Calculated properties

* orthorhombic CuGeO3: LDA+U (remark: not the ground state) calculated widest gap near the Fermi level 1.458 eV, calculated gap between filled and empty levels 1.458 eV [measured: band gap = 3.5 eV (orthorhombic chain germanate, optical absorption)]
* CoMo2Ni2Si4 [P-3m1], (11-20) surface, 3.8 Å film: HSEsol calculated band gap 0.00 eV
* Si2V2W [P4/mbm]: N12 density of states within about 0.2 eV of the Fermi level 0.830 states/eV per atom
* HfV2MoO10 [Pmn21], Ti substituting for V (site 2 of 2), 1 in 4: HSE06 hybrid DFT (remark: doubtful) net spin moment of the cell 1 μB
* TiNbGe [P4/nmm], (101) surface, 9.7 Å film: DFT (PBEsol) surface energy 2.65 J/m²
* Al2H2O10SeTe [C2]: HSE06 hybrid DFT formation energy -1.52 eV per atom
* Al2BiSb [I-42d]: HSE06 hybrid DFT lattice constant a 6.259 Å, lattice constant c 12.51 Å, density 5.213 g/cm³, mean distance to the nearest neighbour 2.694 Å, shortest distance between two atoms 2.678 Å
* ordered Na0.5Li0.5TaS2 [P-3m1], (10-10) surface, 11.6 Å film: mBEEF work function 4.52 eV
* AgMg3Rh [Cmcm], neutral vacant Rh site, 30-atom cell, from the pure elements: DFT (PBEsol) formation energy 1.15 eV
* CdNaPS4 [I-4]: MACE-MPA-0 (machine-learned potential) elastic constant C44 6.39 GPa, Poisson's ratio (Hill average) 0.393, longitudinal speed of sound in a polycrystal 3.471 km/s, transverse speed of sound in a polycrystal 1.457 km/s, elastic Debye temperature 163.7 K
* Al4IrPt3Y2 [P-4m2], La substitutional on Y, 1 in 8: r2SCAN meta-GGA density of states within about 0.4 eV of the Fermi level 0.514 states/eV per atom
* Cu5Pt4 [I4/mmm]: EAM (force field) shear modulus (Hill average) 47.12 GPa, Young's modulus (Hill average) 130.1 GPa, elastic constant C11 270.2 GPa, elastic constant C12 109.9 GPa, elastic constant C13 162.8 GPa, elastic constant C33 218.9 GPa
* ordered Sn0.6Ge0.1Si0.3 [R3m], neutral vacant Sn site (site 1 of 6), 30-atom cell: mBEEF (remark: doubtful: a label or description may not fit the structure that was computed) density of states within about 0.4 eV of the Fermi level 0.262 states/eV per atom
* Cl2I2Nb [Immm]: r²SCAN+D3(BJ) lattice constant a 7.572 Å, lattice constant b 8.202 Å, lattice constant c 9.774 Å
* As4CoP4Rh3 [P1]: HSE06 hybrid DFT formation energy -0.69 eV per atom
* Li2O3Zr [Cmmm], (1 0 0) surface, 6.3 Å film: DFT (PBEsol) ionization potential 4.37 eV
* CNTaW [P-6m2], neutral vacant Ta site, 32-atom cell: HSE06 hybrid DFT density of states within about 0.4 eV of the Fermi level 0.147 states/eV per atom
* Y2MnPt3Ga4 [P-4m2], neutral Y vacancy, 30-atom cell: PBEsol+DMFT largest lasting moment of a d shell in the paramagnet 3.273 μB, largest instantaneous moment of a d shell 3.478 μB
* RhCoPt2 [R-3m]: DFT-LDA density of states within about 0.2 eV of the Fermi level 1.460 states/eV per atom, mean Fermi velocity 3.360 10⁵ m/s, spin polarisation near the Fermi level -7.36 %, largest spin moment on one atom 1.775 μB
* AgBC4N4 [P-43m]: r2SCAN meta-GGA (remark: doubtful: two programs disagree under PBEsol) transverse speed of sound in a polycrystal 1.147 km/s, elastic Debye temperature 146.4 K
* La2Mg6Si3 [P31m]: r²SCAN+SOC density of states within about 0.4 eV of the Fermi level 0.192 states/eV per atom
* Al2Cu3Y [P6/mmm], neutral Cu-on-Al antisite defect, 36-atom cell, from the pure elements: HSE06 hybrid DFT (remark: doubtful: it includes the strain energy of another functional's geometry) formation energy 0.68 eV
* ordered Hf0.75Ti0.25SSe [Pm]: SevenNet-0+D3(BJ) (machine-learned potential) formation energy -1.46 eV per atom
* orthorhombic perovskite O3RhSm: mBEEF net magnetic moment 1.00 μB per atom
* RuV2 [P-3m1], neutral vacant vanadium site (next to 8 V), 36-atom cell: HSE03 (remark: doubtful: the average over energy may be far from the value at the Fermi level itself, and can even change the other way) density of states within about 0.4 eV of the Fermi level 0.514 states/eV per atom
* Sc5In4Ga [P4/mmm], (110) surface, 9.0 Å film: r²SCAN+SOC work function 3.78 eV
* AlMoV6 [Pm-3], Ge substitutional on Al, 1 in 4: r2SCAN meta-GGA density of states within about 0.4 eV of the Fermi level 0.968 states/eV per atom
* Ag2In2STe2Se [C2]: TM (remark: doubtful: this method may have relaxed the cell to another structure than the given one) mean electron effective mass 0.11 electron masses
* NiPtRh6 [Cmmm]: HSE06 hybrid DFT density of states within about 0.4 eV of the Fermi level 0.747 states/eV per atom, spin polarisation near the Fermi level 5.51 %, largest spin moment on one atom 1.433 μB
* ordered Ba0.5Ca0.5ZnSn [P-3m1]: OFR2 density of states within about 0.4 eV of the Fermi level 0.232 states/eV per atom
* K2NiF4-type CrO4Sr2, (0 0 1) surface, 18.8 Å film: r2SCAN meta-GGA work function 3.08 eV
* La2O3 [R-3c], (0001) surface, 7.7 Å film: MACE-MPA-0 (machine-learned potential) surface energy 1.00 J/m²